First-principles data

r²SCAN predicts that LaPt2Au3 (Imm2) has a shortest Au–Au distance of 2.72 Å, a shortest Pt–Au bond length of 2.72 Å and a shortest La–Pt bond length of 3.15 Å. r2SCAN+rVV10 shifted to the HSE06 gap predicts that As2Se2S (P-1) has a static refractive index n(0) of 2.91, a clamped-ion dielectric permittivity ε(∞) of 8.44, a RI at 589 nm of 3.10, a long-wavelength birefringence of 0.526, a birefringence at 589 nm of 0.601 and a direct absorption onset at α = 1 μm⁻¹ of 1.28 eV. When As2Se2S (amorphous) is measured, the refractive index is 2.7 (at 1550 nm). HSE gives LaSe2 (Pma2) a calculated E_g of 0.5 eV. Experimentally, LaSe2 (P21/c) has a band gap of 1.06 eV (film, optical transmission). r2SCAN+U gives FrCuNiF6 (Imma) a DOS at E_F with SOC of 0.08 per eV per atom. r2SCAN with spin–orbit coupling gives TlAsO3 (P-31c) a magnitude of the valence-band spin splitting of 0.00 meV, a coefficient α of the SOC-induced valence-band spin splitting of 0.00 eV Å, a spin splitting of the conduction band of 0.00 meV and a linear spin-splitting coefficient of the conduction band of 0.00 eV Å. r²SCAN gives CaAl2GeO6 (R-3) a formation energy from the elements of -2.9 eV atom⁻¹. r²SCAN predicts that Ca2Rh3Sb (R-3m) (remark: metallic, and in good metals electrons carry most of the heat) has a κ_el at 300 K from the Wiedemann–Franz relation of 21 W m-1 K-1, a bulk-to-shear modulus ratio of 2.37, a longitudinal acoustic velocity of 4.99 km s⁻¹, a transverse sound velocity of 2.59 km s⁻¹, a Debye-averaged speed of sound of 2.90 km s⁻¹, a Θ_D of 324 K and a glass limit of κ_lat of 0.79 W m-1 K-1. r2SCAN shifted to the HSE06 gap gives Ba3AgNb2O9 (C2/m) a n (λ = 589 nm, E at 34° to a) of 2.17, a RI at 589 nm (48° from the c axis) of 2.54 and a RI at 589 nm (vibration direction 32° from b) of 3.00. r2SCAN+rVV10 shifted to the HSE06 gap predicts that PbMg2Cl6 (P-31m) has a static refractive index n(0) of 1.85, a clamped-ion dielectric permittivity ε(∞) of 3.44, a RI at 589 nm of 1.90, a long-wavelength birefringence of 0.004, a birefringence at 589 nm of 0.005 and an Abbe value of 29. r²SCAN predicts that CaAu11Ga (C2/m) has a mean imaginary dielectric constant ε₂ due to interband transitions at wavelengths of 800 to 2500 nm of 46. HSE gives SrAg2GeSe2S2 (C2) a calculated E_g of 1.1 eV. r²SCAN predicts that La10In3Sn3 (P-62m) has a density of states at the Fermi level of 0.67 per eV per atom. r²SCAN predicts that gamma-brass Au5Zn8 has a DOS at E_F with SOC of 0.13 per eV per atom. r²SCAN gives Hf2ZnB2 (Cmmm) a CIELAB lightness L* of 73, a CIE a* of -1, a b* value of 0.00 and a CIELAB chroma of 1. r2SCAN+U predicts that Na2FeAlO4 (P2/m) has a CBM effective mass of 2.40 m_0. r²SCAN gives κ-Zr9Re4B a mean imaginary dielectric constant ε₂ due to interband transitions at wavelengths of 800 to 2500 nm of 46.